Calculated properties

Zn2TeO5 (space group C2/c); HSE06; calculated Eg^dir 3.31 eV; calculated band gap with SOC 3.16 eV
Ag₃PbP₇ (space group No. 11); HSE06; calculated Eg^dir 1.27 eV
zinc-blende MgSe (space group F-43m); HSE06; calculated Eg^dir 3.60 eV; calculated band gap with SOC 3.46 eV; density ρ 3.24 g/cm3; energy above the convex hull of competing phases 6 meV/atom [experiment: band gap 4.05 eV (zinc blende, 300 K); MgSe (phase not stated): density 4.21 g/cm³]
InGeTe₃ (space group No. 162); HSE06; calculated Eg^dir 1.12 eV
SrNi₄O₈ (space group No. 166); r2SCANh; calculated Eg^dir 1.20 eV; density ρ 4.56 g/cm3; energy above the convex hull of competing phases 37 meV/atom
ZnAlAsS (space group Pmn21); HSE06; calculated Eg^dir 2.59 eV; calculated band gap with SOC 2.55 eV
ScMo₂O₆ (space group No. 14); HSE06; calculated Eg^dir 1.19 eV; density ρ 5.43 g/cm3; energy above the convex hull of competing phases 49 meV/atom
SrCuSeF (space group P4/nmm); HSE06; calculated Eg^dir 2.49 eV; calculated band gap with SOC 2.41 eV [experiment: SrCuSeF (P4/nmm): optical gap 2.8 eV (at an unstated temperature, by optical transmission, on a film), band gap 2.8 eV (film, UV-vis-NIR optical transmission)]
ordered Ba₂.₅Sr₀.₅Ir₂O₉ (space group No. 5); HSE06; calculated Eg^dir 2.34 eV
Cs₂GeTe₄ (space group No. 62); HSE06; calculated Eg^dir 1.14 eV
zinc-blende beryllium polonide; HSE06; calculated Eg^dir 2.53 eV
Ga₂Si₂O₇ (space group No. 2); r²SCAN; calculated Eg^dir 4.81 eV
AgCuCdSiTe4 (space group I-4); HSE06; calculated Eg^dir 1.17 eV; calculated band gap with SOC 0.94 eV
Ba2H2S (space group P-3m1); HSE06; calculated Eg^dir 3.44 eV; calculated band gap with SOC 3.05 eV
lutetium pyrogermanate (Lu₂Ge₂O₇) (space group No. 12); HSE06; calculated Eg^dir 5.68 eV; calculated band gap with SOC 5.67 eV
RuSi₂ (space group No. 64); HSE06; calculated Eg^dir 1.14 eV; calculated band gap with SOC 1.13 eV